Calculated properties

2H-BaNiO3 (P63/mmc); r2SCAN; cell volume per atom 13 A^3/atom; vs observed: volume = 13.20 Å³/atom (diffraction)
cubic LiErNiSn (F-43m); HSE06; maximum atom-resolved spin moment 2.984 Bohr magnetons
Sn3SeTe2 (P3m1), P3m1 order with 33% unlike pairs; PET-OMat-S (machine-learned potential); energy per atom referenced to the P-3m1-ordered phase with 33% unlike pairs -0.487 meV atom⁻¹
Ag2CuSn2 (C2/m); AM05; mean density of states in a window of roughly ±0.2 eV centred on EF 0.331 states/eV per atom
tetragonal Mg3Ag4Al (I4/mmm); PBEsol; formation energy from the elements -0.2 eV per atom
SnPt2S3Se3 (P3m1); r2SCAN; effective mass of electrons 0.50 m0
hexagonal BaIn2 (P6/mmm); PET-OMAD-S (machine-learned potential); G_VRH 16.33 GPa; VRH Young's modulus 40.95 GPa; ν_VRH 0.254; longitudinal sound speed in the polycrystalline material 2.838 km/s; S-wave velocity of the polycrystalline material 1.631 km/s; Debye temperature (elastic) 168.0 K
monoclinic C5FeSe5 (C2/c); MS-PBEl; calculated band-gap energy 1.7 eV
tetragonal BaAg2TlSe4 (I-42m); HSE06; calculated band-gap energy 0.0 eV
tetragonal Rb2TeCl4I2 (I4/m); PBEsol; calculated density 3.662 g cm⁻³; average nearest-neighbor distance 2.819 angstrom; lattice parameter along the a axis 7.654 angstrom; lattice parameter c 10.74 angstrom; mean distance d_avg of the 12 nearest atoms from the Rb site 3.845 angstrom
tetragonal Sr2Cr3As2O2 (I4/mmm), FM ordering; HSE06; maximum atom-resolved spin moment 3.445 Bohr magnetons; vs observed: Sr2Cr3As2O2 (I4/mmm): ordered moment = 3.34 μB (for Cr, neutron powder diffraction)
tetragonal Sc6In2ON (P4/mmm); PBEsol; elastic modulus C33 218.1 GPa; elastic modulus C44 81.76 GPa; ν_VRH 0.206; longitudinal sound speed in the polycrystalline material 6.544 km/s; S-wave velocity of the polycrystalline material 3.982 km/s; Debye temperature (elastic) 507.9 K
Au2AlInO4 (R-3m); r2SCAN; G_VRH 47.85 GPa; VRH Young's modulus 130.6 GPa; elastic modulus C11 215.2 GPa; elastic modulus C12 99.98 GPa; elastic modulus C13 115.7 GPa
MnPd2Al4 (R-3m), on the lattice of MnNi2Al4; PBEsol; magnetization M 0.2 μ_B/atom
orthorhombic BaYAlO4 (Imma); vdW-DF-C09; effective mass of electrons 0.49 m0
tetragonal CrNi2Ga (P4/mmm); LDA; cell volume per atom 11 A^3/atom
Sb2Se2Te (R-3m), +1% uniaxial strain along [0001]; r2SCAN+D4; strain energy 0.203 meV atom⁻¹; uniaxial stress (tension positive) 0.259 GPa
β-SrSi2 (I41/amd); r2SCAN; calculated density 3.493 g cm⁻³; average nearest-neighbor distance 2.613 angstrom; lattice parameter along the a axis 4.446 angstrom; lattice parameter c 13.84 angstrom; mean distance d_avg of the 12 nearest atoms from the Sr site 3.300 angstrom; vs observed: density = 3.51 g/cm³ (α-ThSi2 type, high-pressure high-temperature synthesised form, X-ray diffraction), a = 4.438, c = 13.83 Å (α-ThSi2 type)
monoclinic TiSi2O6 (C2); MACE-MPA-0 (machine-learned potential); cell volume per atom 15 A^3/atom
rhombohedral InGeTe3 (R-3), (0001) in-plane biaxial strain of -4.5%; PBEsol+D3(BJ) (remark: doubtful: the gap is so narrow that the bands may be crossed or inverted); calculated minimum direct energy gap 0.075 eV
trigonal TaNbP2 (P3m1); r2SCAN; calculated density 7.065 g cm⁻³; average nearest-neighbor distance 2.407 angstrom; lattice parameter along the a axis 3.475 angstrom; lattice parameter c 15.09 angstrom; mean distance d_avg of the 4 nearest atoms from the P site 2.422 angstrom
monoclinic LaY5Sb6 (C2/m), applied [100]–[010] shear of +3%; PBEsol; calculated band-gap energy 0.0 eV
tetragonal PtAl4Si (P4/mmm); BEEF-vdW (remark: without LO-TO splitting); top zone-centre optical mode 339 cm⁻¹
hexagonal Rb2NbVS4 (P-6m2); r2SCAN; G_VRH 47.78 GPa; VRH Young's modulus 117.7 GPa; elastic modulus C11 134.5 GPa; elastic modulus C12 48.45 GPa; elastic modulus C13 28.46 GPa; elastic modulus C33 178.8 GPa